DFT results

Crystal  Symmetry  Case  experiment  Functional  Remark  Computed bandgap energy [eV]
tetragonal Bi1 Li3 O4  I4/mmm  -  -  HSE  -  2.45
MgCd4S4Te  R3m  +1.2% uniaxial strain along [0001]  -  HSE  -  0.76
Cd5STe4  Imm2  -  -  r²SCAN  -  0.95
V2MoO6  P-31m  on the lattice of Ta2MoO6  -  HSE  doubtful  0.98
monoclinic Mo4 Nb1 V1  P21/m  +1.2% biaxial strain in the (001) plane  -  HSE  -  0.00
orthorhombic Hf3 Si4 Ta4 Ti1  Amm2  +1% biaxial strain in the (001) plane  -  HSE  -  0.00
orthorhombic Ce2 Cl5 N2  Cmmm  at 2 GPa  -  r²SCAN  -  0.00
SrAgAsS4  I-4  on the lattice of BaAgAsS4  -  r²SCAN  -  2.05
tetragonal Ge1 O10 Sc4 Si1  I-4m2  +1.5% shear strain between [110] and [001]  -  mBJ  -  4.23
monoclinic C10H10Cl4N2Pt  C2/m  at 1 GPa  -  HSE06+D3(BJ)  -  2.06
rhombohedral Be1 Pb3 S4  R-3m  -  -  BEEF-vdW  -  0.00
ZrMoCN  R3m  at 3 GPa  -  WC  -  0.00
tetragonal Ba1 Ni1 P2 V1  I-4m2  +2% biaxial strain in the (001) plane  -  LDA  -  0.00
LaCdPO  R-3m  -  -  HSE  -  2.14
Ca4Ni4Cd  C2/m  on the lattice of Ca4Ni4Ga  -  r²SCAN+rVV10  -  0.00
In2Si2O7  Fd-3m  +1% biaxial strain in the (001) plane  -  GAM  -  1.83
rhombohedral Hf1 S3 Se3 Zr2  R3  -  -  LDA (VWN)  -  0.51
tetragonal B1 Ga2 In1 N4  P-4m2  -  -  HSE  -  2.36
tetragonal Co1 Ni4  I4/mmm  on the lattice of RhNi4  -  HSE  -  0.00
Ti2V3N5  P-6m2  -  -  N12-SX  -  0.00
cubic Co4 Fe1 Zr1  F-43m  -3.6% biaxial strain in the (001) plane, other dimensions held  -  r²SCAN  -  0.00
tetragonal Au2 Pt1 Sc1  P4/mmm  on the lattice of ScPtPd2  -  MN12-SX  -  0.00
tetragonal Ca2 O1 S1  I-42d  -  -  HSE  -  4.19
orthorhombic Al3 Cu1 Ti2 W10  Fmm2  +4.5% biaxial strain in the (001) plane  -  HISS  -  0.00
α-nitrogen (N)  -  at 4 GPa  N2 (Pa-3): optical gap 8.5 eV (film, 6 K, VUV absorption)  DD-PBE0  -  12.71
Ru2FeAl  Fm-3m  +1.6% biaxial strain in the (110) plane, other dimensions held  -  HISS  not the ground state  0.00
monoclinic Pd1 S6 Ta2  C2/m  +3% biaxial strain in the (100) plane, other dimensions held  Pd1 S6 Ta2 (C2/m): band gap 0.82 eV (nanostructure, 3 layers)  HSEsol  -  0.59
ZrTaRu2  P4/mmm  +2.4% uniaxial strain along [100]  -  PBEsol+DMFT  -  0.00
monoclinic Mo1 Se8 Ti2 Zr1  C2/m  +3% biaxial strain in the (100) plane, other dimensions held  -  HSE  -  0.00
trigonal Hf2 Se10 Sn2 Zr1  P-3m1  -  -  r²SCAN+D3(BJ)  -  0.72
NiPtAg4Cu10  Pm  -1.5% uniaxial strain along [001]  -  HSE  -  0.00
triclinic H1 In1 O1  P-1  -  -  HSE06+D3(BJ)  -  1.08